orthorhombic ordered Sc<sub>0.5</sub>Ga<sub>0.5</sub>N (Pmc2<sub>1</sub>, no. 26), gap: HSE06, wavelength: 589, thickness: 500 / r2SCAN with independent particles and HSE06's gap, at long wavelengths / long-wave refractive index by independent particles 2.35 / long-wave birefringence by independent particles 0.028
tau-Co<sub>23</sub>B<sub>6</sub> / r2SCAN / volume 9.6 Å³/atom [expt.: volume = 9.87 Å³/atom (diffraction)]
cubic Ni<sub>7</sub>Mn (Fm-3m, no. 225) / r2SCAN / formation energy -0.08 eV/atom
monoclinic HfSi<sub>2</sub>O<sub>6</sub> (C2/c, no. 15) / r2SCAN / lattice thermal conductivity in its best direction at 300 K by the Boltzmann equation in r2SCAN 13.53 W/(m K)
triclinic Ga<sub>3</sub>Sr<sub>3</sub>N<sub>5</sub> (P-1, no. 2) / r2SCAN / volume 15.3 Å³/atom
orthorhombic NbOF<sub>3</sub> (P2<sub>1</sub>2<sub>1</sub>2<sub>1</sub>, no. 19) / r2SCAN+D4 / bulk modulus 38 GPa
Ag3ScCl6 (R-3) / HSE06 / magnetic moment 0.00 μB/atom
tetragonal NbP (I4<sub>1</sub>md, no. 109) / r2SCAN / volume 16.0 Å³/atom